First-principles data

With PET-OMAD-S (machine-learned potential), we obtain for RuZrSi (P6̄2m) (under biaxial strain of -2% in the (0001) plane) an atomic volume of 15.3 Å3/atom. In the lab, unstrained RuZrSi (P-62m) shows a volume of 15.78 Å³/atom (diffraction). Calculations on TaSiC₂ (P6₃mc) with LDA yield a DOS within ~0.2 eV of EF of 0.338 states/eV per atom. With PET-OMat-S+D3(BJ) (machine-learned potential), we obtain for HfSe₂ (P4₂/nmc) (under 0.5 GPa pressure) an atomic volume of 23.2 Å3/atom. With PBE+D3(BJ), we obtain for ZrCl₄ (P2/c) (+1.5% equibiaxial strain in (010), other strain components zero) (remark: without LO-TO splitting) a highest phonon wavenumber at q = 0 (without LO–TO splitting) of 394 cm⁻¹. Calculations on PtFe (P6̄m2) with EAM (force field) yield an atomic volume of 12.4 Å3/atom. In the lab, PtFe (P4/mmm) shows a volume of 13.70 Å³/atom (diffraction). Calculations on HfTiZr2O8 (Immm) with r2SCAN (remark: doubtful) yield an average electron effective mass of 1.38 m_e. With PBEsol, we obtain for Sn₃CuAu₂ (C2/m) (-3.6% equibiaxial strain in (100), other strain components zero) a calculated Eg of 0.00 eV. Calculations on ordered Cd₀.₈Zn₀.₂Se₀.₂S₀.₈ (Cm) (ε_[010] = -2.4%, uniaxial) with BLYP yield a calculated Eg of 0.77 eV.